[HSE06@PBE] SnGeSi4N8 [Pm], -2.4% strain applied along the [100] axis: computed band gap = 4.08 eV
[DFT (PBEsol)] Ag5CuSn2 [Pmm2], -3% strain applied along the [100] axis: density of states within about 0.2 eV of the Fermi level = 0.291 states/eV per atom, uniaxial stress, positive in tension = -2.356 GPa
[PW91] AuCuNiSn [Pmm2]: computed band gap = 0.00 eV
[RPBE] HfZr3N4 [P-3m1], P-3m1 order with 25% unlike pairs: density of states within about 0.4 eV of the Fermi level = 0.279 states/eV per atom, energy relative to the P-6m2 order = 0.015 meV/atom
[DFT (PBE)] Ag5CuIn2 [Pmm2]: volume = 18.3 Å³ per atom
[MACE-MPA-0+D3(BJ) (machine-learned potential)] beta-Si3N4, biaxially strained by -2.4% in the (0001) plane: lowest optical phonon at the zone centre (negative if imaginary) = 146.9 cm⁻¹
[DFT (PBEsol)] Sn5ZnO6 [P-3m1]: formation energy = -0.94 eV per atom
[DFT (PBE)] cubic Ba2BiTaO6: formation energy = -2.49 eV per atom
[MACE-MPA-0 (machine-learned potential)] Cu4Al3GaO8 [P-3m1]: lowest optical phonon at the zone centre (negative if imaginary) = 36.72 cm⁻¹
[PBE+rVV10L] SnSeTe [P-3m1], lattice parameters set to WSeTe values: density of states within about 0.2 eV of the Fermi level = 0.633 states/eV per atom
[DFT (PBEsol)] rock salt ScN, sheared by +2.25% between the [110] and [001] axes: lowest optical phonon at the zone centre (negative if imaginary) = 298.1 cm⁻¹
[rev-vdW-DF2] Zr2S3Te [Pmn21]: lattice constant a = 3.596 Å, lattice constant b = 13.05 Å, lattice constant c = 6.280 Å, density = 4.578 g/cm³, mean distance to the nearest neighbour = 2.583 Å, shortest distance from Te to its first shell of neighbours = 2.870 Å
[DFT (PBEsol)] TiN [Fm-3m], lattice parameters set to HfN values (remark: without LO-TO splitting): highest zone-center phonon frequency = 318 cm⁻¹
[DFT (PBE)] NdCoGa4 [Cmcm]: volume = 18.0 Å³ per atom
[PET-OMat-S (machine-learned potential)] delta-TaN [Fm-3m]: volume = 10.8 Å³ per atom [experiment: TaN (P6/mmm): volume = 11.31 Å³/atom (diffraction)]
[DFT-LDA] zinc-blende GaAs [F-43m], +4.5% uniaxial strain along [110]: energy relative to the unstrained cell = 14.94 meV/atom, uniaxial stress, positive in tension = 4.563 GPa
[DFT (PBEsol)] PdWS4 [Imma]: formation energy = -0.35 eV per atom
[PBE+U] Eu3Ni7BC [P63/mmc]: largest spin moment on one atom = 6.770 μB
[vdW-DF-C09] marcasite-type RuSb2, biaxially strained by -2.4% in the (001) plane: lowest optical phonon at the zone centre (negative if imaginary) = 90.38 cm⁻¹
[MACE-MPA-0 (machine-learned potential)] MgZnO2 [R-3m]: energy relative to the C2/m structure = 5.04 meV/atom
[EAM (force field)] FePt2Ni9 [P4/mmm], biaxially strained by +1% in the (110) plane: volume = 11.4 Å³ per atom
[PET-OMat-S (machine-learned potential)] Ge7Sn5 [R3]: lowest optical phonon at the zone centre (negative if imaginary) = 39.89 cm⁻¹
[EAM (force field)] Fe2CoPd [Cmmm]: volume = 12.5 Å³ per atom
[DFT (PBE)] Ru2Co2Cu3Al7 [P4mm], at 3 GPa: change in volume = -1.897 %